formula; symmetry; system; observed; functional; remark; result
CuAl; Pm-3m; -; CuAl (C2/m): volume 14.03 Å³/atom (diffraction); HISS; -; cell volume per atom 13.2 Å^3/atom
MgBeO2; Cm; -; -; PET-OMAD-S (machine-learned potential); -; bulk modulus B_0 137 GPa
orthorhombic MgZr3N; No. 47; -2.4% uniaxial strain parallel to [100]; -; r2SCAN; -; cell volume per atom 18.8 Å^3/atom
monoclinic Cd4SnGeO8; No. 12; (010) biaxial strain, ε = +0.5%; -; HSE12; -; calculated band gap 2.33 eV
tetragonal Mg2YZn4; No. 139; -; -; PBEsol; -; enthalpy of formation -0.21 eV atom⁻¹
InAsS; P21/m; +2.4% uniaxial strain along [100]; -; PBEsol; -; "strain-induced change in total energy 2.208 meV/atom; tension-positive uniaxial stress 1.328 GPa"
monoclinic K4AuHCl2; No. 10; -; -; r2SCAN+D3(BJ)-ATM; -; average electron effective mass 0.54 m_e
orthorhombic Ca3MgO4; No. 65; +0.8% uniaxial strain parallel to [001]; -; rigid-ion Morse (force field); -; cell volume per atom 12.7 Å^3/atom
trigonal MoNb2AlC2; No. 156; -; -; PET-OMat-S (machine-learned potential); -; minimum optical phonon frequency ω_min at the Γ point (imaginary modes negative) 58.75 cm⁻¹
tetragonal Sr2IrZnC; No. 123; -; -; MACE-MPA-0 (machine-learned potential); -; minimum optical phonon frequency ω_min at the Γ point (imaginary modes negative) 40.53 cm⁻¹
monoclinic Li2Mg2TlGaO6; No. 5; (001) biaxial strain, ε = +1.5%; -; r2SCAN; without LO-TO splitting; maximum zone-center phonon frequency (no LO-TO splitting) 581 cm⁻¹
tetragonal Ge5Sn; No. 119; -; -; PBEsol; -; cell volume per atom 24.7 Å^3/atom